DFT results

Q: What does PBE give for VO2 in I4_1/amd, No. 141 (lattice parameters set to HfO2 values)?
A: The nearest-neighbor distance averaged over all atoms is 2.020 Å and the average V-site bond length (6 nearest neighbors) is 2.072 Å.

Q: What does PBEsol give for Ta5NbC6 in Pmmm?
A: The distance from tantalum to the furthest atom in its first coordination sphere is 2.225 Å.

Task: estimate the HSE06 result for Sb2SeTe2 in R3m, No. 160.
Answer: computed direct band gap 0.327 eV
As measured, Sb2SeTe2 (R-3m) has a band gap of 0.34 eV (296 K, optical transmission).

Task: estimate the r2SCAN+D4 result for Mg2ZnO3 in P-3m1, No. 164 ([0001] axis strained uniaxially by +0.8%).
Answer: mean atomic volume 9.4 Å³ per atom